Calculated properties

compound & symmetry & case & functional & remark & result & lab value \\
\hline
rhombohedral IrSr$_2$Zn(0001) surface & R3m & - & r2SCAN+rVV10 & - & E$_{surf}$ 0.3 J/m² & - \\
orthorhombic lutetium molybdate(100) surface & - & - & r²SCAN & - & ionization potential 8.3 eV & - \\
orthorhombic GeIr & Pnma & - & r²SCAN & - & ΔE$_f$ -0.3 eV/atom & formation enthalpy = -66.2 kJ/mol (by direct synthesis calorimetry) \\
hexagonal CoW & P6$_3$/mmc & - & PBEsol & - & ΔE$_f$ 0.0 eV/atom & - \\
monoclinic Co$_2$Fe$_{15}$Sm$_2$(22$\bar{1}$) surface & Cm & - & r²SCAN & - & E$_{surf}$ 2.0 J/m² & - \\
tetragonal Ge$_6$N$_{11}$Sc$_3$ & P4bm & - & r2SCAN+rVV10 & - & net spin moment 0.0 μB/atom & - \\
tetragonal PdSn$_3$Sr & I4mm & - & r²SCAN & - & ρ$_{calc}$ 6.94 g/cm³; formation energy with respect to competing phases -15 meV atom⁻¹; cohesive energy 3.73 eV/atom; N(E$_F$) 0.36 per eV per atom & - \\
SrGeO2 & Pmmn & - & HSE06 & - & calculated minimum direct band gap 2.88 eV; calculated E$_{gap}$ with SO coupling 2.88 eV & - \\
triclinic Al$_{16}$GeO$_{64}$Si$_{16}$Sr$_7$ & P1 & - & PBEsol & - & ΔE$_f$ -3.0 eV/atom & - \\
hexagonal Al$_5$Co$_2$ & P6$_3$/mmc & - & revTPSS & - & net spin moment 0.0 μB/atom & - \\
tetragonal Al$_4$Co$_5$Mn(110) surface & P4/mmm & - & the study of adsorption in BEEF-vdW (on RPBE's structures) & - & Bayesian error estimate σ for the adsorption energy of oxygen (BEEF-vdW) 0.27 eV & - \\
hexagonal Sn$_3$Y$_5$(11$\bar{2}$2) surface & P6$_3$/mcm & - & r²SCAN & - & workfunction 3.5 eV & - \\
monoclinic CaCdP$_4$Si$_2$ & C2 & - & r2SCAN+rVV10 & - & net spin moment 0.0 μB/atom & - \\
Ca2Ir & I4/mcm & - & r²SCAN & - & shear modulus 27 GPa; tensile modulus 70 GPa & - \\
gadolinium titanate pyrochlore(211) surface & - & on: cation & r²SCAN & with the NH3 split & E$_{ad}$ of NH$_3$ on a metal(loid) cation -2.61 eV & - \\
monoclinic Cd$_2$OTi$_4$(20$\bar{1}$) surface & C2/m & - & r²SCAN & - & E$_{surf}$ 1.7 J/m² & - \\
tetragonal Al$_2$CeZn$_2$ & I4/mmm & - & r²SCAN & the magnetic order is undecided & net spin moment 0.0 μB/atom & - \\
beta-NbPd$_3$(010) surface & Pmmn & - & r²SCAN & - & workfunction 4.8 eV & - \\
Ta4ZnB & P4/nbm & - & r²SCAN & - & ρ$_{calc}$ 14.74 g/cm³; formation energy with respect to competing phases 112 meV atom⁻¹; cohesive energy 6.83 eV/atom; N(E$_F$) 0.46 per eV per atom & - \\
rhombohedral BiO$_3$Y & R3c & Al$_{i}$ & the study of a defect (r2SCAN, against HSE06's band edges) & - & ΔE$_f$ of the defect at midgap under optimal growth conditions for its formation 3.39 eV; interstitial E$_f$ at E$_F$ = E$_g$/2 (elemental chemical potential) -1.81 eV & - \\
Cu3Au-type InLa$_3$(111) surface & - & - & r²SCAN & - & workfunction 3.1 eV & - \\
monoclinic ClGa$_{16}$Ge$_{32}$Sb$_{16}$ & P2 & NM calculation & r2SCAN+rVV10 & - & calculated VBM–CBM gap 0.0 eV & - \\
Mo6Ni7 & R-3m & (0001) surface & r²SCAN & - & E$_{surf}$ 2.6 J/m² & - \\
NaCdBi & Pnma & (201) surface & r2SCAN+rVV10 & - & E$_{surf}$ 0.4 J/m² & - \\
kagome Fe3Sn2 & R-3m & - & r²SCAN & - & mean formation energy of a set of vacancies 1.28 eV & - \\
monoclinic BaBiNO$_5$(13$\bar{1}$) surface & Cm & - & r²SCAN & - & E$_{surf}$ 0.4 J/m² & - \\
cubic LuRh$_2$Tl & Fm$\bar{3}$m & - & r²SCAN & - & net spin moment 0.0 μB/atom & - \\
orthorhombic B$_3$CoTi(101) surface & Cmcm & NM calculation & r²SCAN & - & workfunction 4.5 eV & - \\
tetragonal Cd$_2$MgTe$_4$Zn(110) surface & I$\bar{4}$ & - & r2SCAN+rVV10 & - & semi-local DFT electron affinity (EA) 4.03 eV; semilocal ionisation potential IP = E$_{vac}$ − E$_V$ 5.68 eV & - \\
Ta6MnAl6 & R-3m & (20-25) surface & r²SCAN & - & E$_{surf}$ 2.2 J/m² & - \\
CoNiSb6 & C2/m & - & r2SCAN+rVV10 & - & ρ$_{calc}$ 7.52 g/cm³; formation energy with respect to competing phases 19 meV atom⁻¹; cohesive energy 3.47 eV/atom; N(E$_F$) 0.39 per eV per atom & - \\
monoclinic MnS$_3$Sb & C2/m & - & r2SCAN+rVV10 & - & K$_0$ 53 GPa & - \\